Calculated properties

PBE+D3(BJ) gives NaMgP [P6₃mc] (under biaxial strain of +0.75% in the (0001) plane) a computed minimum direct band gap of 0.980 eV. HSE03 predicts that ilmenite-type MnGeO₃ has a computed minimum direct band gap of 3.365 eV and a highest spin magnetic moment among all atomic sites of 4.553 μ_B. In the lab, it shows an ordered moment of 4.6 μB (for Mn, 4.2 K, time-of-flight neutron powder diffraction). r²SCAN predicts that cubic BaTiO₃ [Pm-3m] has a computed minimum direct band gap of 2.344 eV. Experiment gives BaTiO3 (Pm-3m) a band gap of 3.41 eV (thermal gap from high-temperature equilibrium conductivity (above 600 C), conductivity minimum vs PO2). PBE0 gives Ge₅Si₃ [P3m1] (remark: doubtful: the step to a band edge, which was taken from another method's bands, may not hold here) a computed minimum direct band gap of 1.580 eV.